Calculated properties

With DFT-PBE, we obtain for InAl2N3 (space group #4) a cell parameter a of 3.256 Å, a cell parameter along the b axis of 5.274 Å and a c of 8.723 Å.
With DFT-PBEsol, we obtain for ordered Ga0.5Al0.5Sb (space group #160) a cell parameter a of 4.337 Å, a c of 21.24 Å, a crystallographic density D_x of 4.898 g/cm3, an average nearest-neighbour interatomic distance of 2.652 Å and a shortest nearest-neighbor distance of 2.649 Å.
With DFT (r2SCAN), we obtain for a Bi atom occupying a Si lattice site (Bi_{Si}) (site 4 of 4) in ordered Sn0.1Si0.4Ge0.5 (space group #8) (1 out of 12) a cell parameter a of 13.40 Å, a cell parameter along the b axis of 4.040 Å, a c of 9.875 Å, an average distance from the dopant site to its 4 nearest neighbors of 2.736 Å and a change in average atomic volume of 2.834 %.
With DFT (r2SCAN), we obtain for ordered W0.25Mo0.75N (space group #164) a cell parameter a of 2.847 Å and a c of 11.47 Å.
With DFT-PBEsol, we obtain for substitutional Mo (Mo_{Fe}) in alpha-Fe (1 out of 32) (remark: doubtful) a cell parameter a of 2.801 Å, an average distance from the dopant site to its 8 nearest neighbors of 2.460 Å and a change in average atomic volume of 1.667 %.
Calculations on Sn2SiGe3 (space group #156) with DFT-PBE yield a cell parameter a of 4.248 Å, a c of 10.45 Å, a crystallographic density D_x of 4.917 g/cm3, an average nearest-neighbour interatomic distance of 2.576 Å and a minimum pair distance r_min (H atoms omitted) of 2.500 Å.
With DFT-PBE, we obtain for ordered Sn0.2Ge0.4Si0.4 (space group #160) a cell parameter a of 4.113 Å and a c of 50.49 Å.
With DFT-PBEsol, we obtain for ScInAlN3 (space group #44) a cell parameter a of 3.101 Å, a cell parameter along the b axis of 4.472 Å, a c of 9.309 Å, a crystallographic density D_x of 5.886 g/cm3, an average nearest-neighbour interatomic distance of 2.123 Å and a shortest nearest-neighbor distance of 2.055 Å.
With DFT-PBEsol, we obtain for delafossite CuAlO2 (space group #166) (ε_biaxial = +0.8%, strain plane (0001)) a cell parameter a of 2.874 Å and a c of 16.88 Å. In experiments on unstrained CuAlO2 (R-3m), a = 2.863, c = 16.979 Å (diffraction).
Calculations on a Cd atom occupying a Ga lattice site (Cd_{Ga}) in luzonite-type In0.25Ga0.75As (1 out of 12) with DFT (r2SCAN) yield a cell parameter a of 5.801 Å, an average distance from the dopant site to its 4 nearest neighbors of 2.610 Å and a change in average atomic volume of 1.170 %.
With DFT-PBEsol, we obtain for a Ge atom occupying an In lattice site (Ge_{In}) (site 1 of 2) in AgCuIn2Te4 (space group #82) (1 out of 8) a cell parameter a of 6.296 Å, a c of 12.58 Å, an average distance from the dopant site to its 4 nearest neighbors of 2.772 Å and a change in average atomic volume of -0.553 %.
With DFT-PBE, we obtain for ordered Ge0.5Si0.5O2 (space group #113) a cell parameter a of 4.358 Å, a c of 5.607 Å, a crystallographic density D_x of 5.136 g/cm3, an average nearest-neighbour interatomic distance of 1.803 Å and a shortest nearest-neighbor distance of 1.786 Å.
Calculations on a N atom occupying an O lattice site (N_{O}) (site 3 of 3) in double perovskite Sr2CaTeO6 (8.33% N-doped) with DFT-PBEsol yield a cell parameter a of 5.804 Å, a cell parameter along the b axis of 5.885 Å, a c of 10.08 Å, an average distance from the dopant atom to the nearest neighboring atom of 1.985 Å and a change in average atomic volume of 1.172 %.
With DFT-PBEsol, we obtain for ZrTi2FeNi2 (space group #11) a cell parameter a of 2.995 Å, a cell parameter along the b axis of 4.102 Å, a c of 13.67 Å, a crystallographic density D_x of 7.142 g/cm3, an average nearest-neighbour interatomic distance of 2.488 Å and a β (conventional cell) of 94.03 degrees.
Calculations on ordered Sn0.5Ge0.5 (space group #156) (ε_biaxial = +1%, strain plane (0001)) with DFT-PBEsol yield a cell parameter a of 4.346 Å and a c of 14.19 Å.
Calculations on LiC (space group #71) (ε_biaxial = -1.5%, strain plane (100)) with DFT-PBE yield a cell parameter a of 3.668 Å, a cell parameter along the b axis of 4.757 Å and a c of 5.286 Å. In experiments on LiC (Immm), a = 3.656, b = 4.834, c = 5.442 Å (single crystal, powder X-ray diffraction, on the paper's own axes).